Simulation summary

With HSE06+D3, we obtain for LiSrAl3N4 [P-1] a theoretical VBM–CBM gap of 4.11 eV. Experimentally, it has an optical gap of 4.7 eV.
With rev-vdW-DF2, we obtain for RbC8 [Fddd] a volume per atom of 13.4 A^3/atom.
With G0W0 from r²SCAN, we obtain for Pb2Nb2O3(SeO3)4 [C2/c] (single point on the r2SCAN geometry) a theoretical VBM–CBM gap of 4.60 eV. In experiments on Pb2Nb2O3(SeO3)4 (monoclinic), the band gap is 3.15 eV.
Calculations on eulytine (Bi4Si3O12) with GGA-PBEsol yield an enthalpy of formation of -2.07 eV per atom.
With OFR2, we obtain for Tl2S [R3] a lattice constant a of 12.207 Å and a length of lattice vector c of 18.145 Å. Measurements on Tl2S (R3) find a = 12.2, c = 18.17 Å (distorted anti-CdI2 type).
Calculations on alpha-MnAs with HSE06+D3 yield a lattice constant a of 3.748 Å and a length of lattice vector c of 5.850 Å. Experiment gives MnAs (P63/mmc) a = 3.72, c = 5.71 Å (NiAs type (B8)).
Calculations on MnSiO3 [P21/c] with PBE+U yield a lattice constant a of 9.711 Å, a b of 9.410 Å, a length of lattice vector c of 5.434 Å and a crystallographic angle β of 101.73 °.
With RPBE, we obtain for BiCu3O2(SeO3)2Cl francisite (remark: in its own antiferromagnetic order) a magnetic moment of 0.00 Bohr magnetons per atom.
Calculations on Mg2Si [Fm-3m] with GGA-PBEsol yield a c33 of 119 GPa, a c44 of 46.5 GPa and a c66 of 46.5 GPa. Experimentally, it has a C44 of 46 GPa.
With optB86b-vdW, we obtain for Sr(NO3)2 [Pa-3] a bulk modulus K of 37 GPa. In the lab, it shows a bulk modulus of 33.7 GPa (at 293 K).
Calculations on NaInO2 [R-3m] with revPBE yield a lattice constant a of 3.308 Å and a length of lattice vector c of 16.852 Å. Experimentally, it has a = 3.235 Å (rhombohedral delafossite, hexagonal setting).
Calculations on orthorhombic perovskite LaInO3 with B3LYP yield a theoretical minimum direct band gap of 4.41 eV.
With PBE0, we obtain for HgIn2Se4 [I-4] a volume per atom of 29.5 A^3/atom. In experiments on HgIn2Se4 (I-4), the volume is 28.00 Å³/atom (diffraction).
Calculations on hauerite (MnS2) [Pa-3] with RPBE yield a volume per atom of 19.1 A^3/atom. In the lab, it shows a volume of 18.76 Å³/atom (diffraction).
Calculations on rutile MnF2 [P42/mnm] with HSEsol yield a clamped-ion dielectric permittivity ε(∞) of 2.33. Experiment gives MnF2 (P42/mnm) an electronic permittivity of 2.25 (rutile, single crystal, along c, infrared reflectivity).
Calculations on zinc-blende GaAs with r²SCAN (remark: from a repeat of the vibrations alone) yield a νTO(Γ) of 266 cm⁻¹. When it is measured, the zone-centre TO phonon is 266 cm⁻¹ (infrared absorption maximum).
With HSEsol, we obtain for CaGeO3 perovskite [Pnma] a G (polycrystalline average) of 122 GPa, an isotropic Young's modulus of 309 GPa, a polycrystalline Poisson's ratio ν of 0.260, a c11 of 363 GPa, a c12 of 138 GPa and a c13 of 125 GPa. As measured, it has a shear modulus of 109 GPa (perovskite, isotropic aggregate).
Calculations on inverse spinel NiFe2O4 [Imma] with optB88-vdW (remark: in the model cell's axes, which needn't be the real crystal's) yield a c11 of 263 GPa, a c12 of 122 GPa, a c13 of 136 GPa, a c33 of 248 GPa, a c44 of 65.8 GPa and a c66 of 51.9 GPa.
Calculations on LuNiSi3 [Cmmm] with AM05 yield a vL of 6.16 km s⁻¹, a transverse acoustic velocity of 3.66 km s⁻¹ and a Debye temperature of 485 K.
With r²SCAN+D4, we obtain for La3CuGeSe7 [P63] an enthalpy of formation of -1.65 eV per atom.
With revPBE, we obtain for Pd2Si [P-62m] a lattice constant a of 6.548 Å and a length of lattice vector c of 3.549 Å. When it is measured, a = 6.496, c = 3.433 Å (Fe2P type).
With HSE06 with spin-orbit coupling, we obtain for Ag5IO6 [R-3c] (single point on the r2SCAN geometry) a theoretical minimum direct band gap of 1.17 eV. Experimentally, it has a band gap of 1.4 eV (optical).
Calculations on Mn5Si3-type Ti5Si3 with r²SCAN+rVV10 yield a site-resolved spin magnetic moment of Ti of 0.00 μB.
Calculations on β-UO3 [P21] with HSE06, corrected for spin-orbit coupling yield an enthalpy of formation of -3.25 eV per atom. When it is measured, the formation enthalpy is -1220.3 kJ/mol (β, 298.15 K, solution calorimetry).